Computed values

Formula & Space group & Theory & E$_f$ [eV per atom] & measured \\
\hline
InAlTe3 & P21/c & r2SCAN+rVV10 & -0.44 & - \\
Bi$_2$GaTaO$_7$ & #74 & r2SCAN & -2.01 & - \\
Ce$_2$PuO$_4$Se & #123 & r2SCAN+U & -3.49 & - \\
Ti$_2$Pd$_9$Au & #123 & r2SCAN & -0.50 & - \\
La4Ga2Si5 & P2/m & r2SCAN & -0.70 & - \\
In2Sn7 & P-31m & r2SCAN & 0.18 & - \\
NaU3O8 & P-62m & r2SCAN+U & -3.31 & - \\
Ni$_2$CuAl & #225 & r2SCAN & -0.36 & Ni2CuAl (alloy, Pm-3m): formation enthalpy -155.6 kJ/mol (high-temperature direct reaction calorimetry) \\
Ag$_6$TcBr$_{12}$ & #148 & r2SCAN+rVV10 & -0.42 & - \\
V$_6$ZnGa$_2$ & #2 & r2SCAN & -0.14 & - \\
NiCr$_3$S$_6$ & #148 & r2SCAN & -0.85 & - \\
La$_2$Pd$_3$Zn$_4$Al & #115 & r2SCAN & -0.62 & - \\
Cs2K3CuSb2 & R-3m & r2SCAN+rVV10 & -0.50 & - \\
Rb$_3$PaNp$_3$S$_8$ & #166 & r2SCAN+rVV10 & -1.92 & - \\
CaZnF$_4$ & #14 & r2SCAN & -3.38 & - \\
Ca$_3$Mn$_2$SbO$_9$ & #2 & r2SCAN+U & -2.53 & - \\
FrTl$_3$Cl$_4$ & #65 & r2SCAN+rVV10 & -1.42 & - \\
Y$_2$ScS$_3$ & #164 & r2SCAN & -2.20 & - \\
SrScAsO & #26 & r2SCAN & -2.32 & - \\
C$_2$H$_8$Cl$_2$CoN$_4$S$_2$ & #9 & r2SCAN+rVV10 & -0.41 & - \\
Ni$_3$VS$_4$ & #215 & r2SCAN & -0.71 & - \\
HoSb (holmium monoantimonide) & #225 & r2SCAN+rVV10 & -1.37 & - \\
Sr$_2$BiAlS$_5$ & #36 & r2SCAN & -1.60 & - \\
Fr$_2$ThSe$_3$ & #12 & r2SCAN+rVV10 & -1.76 & - \\
SrMnZrN3 & P21/m & r2SCAN & -1.16 & - \\
LaRhIn$_3$ & #62 & r2SCAN & -0.65 & - \\
CsCd$_2$MnBr$_8$ & #2 & r2SCAN+U+rVV10 & -1.12 & - \\
C$_{11}$H$_9$N$_5$S & #2 & r2SCAN+rVV10 & 0.09 & - \\
ordered Zr$_{2.5}$Ti$_{2.5}$Ge$_3$ & #38 & r2SCAN & -0.84 & - \\
UTl2F6 & No. 71 & r2SCAN+U & -3.12 & - \\
Mg$_3$Rh$_4$Ge & #166 & r2SCAN & -0.63 & - \\
Li2CuZnF8 & Cmmm & r2SCAN & -2.26 & - \\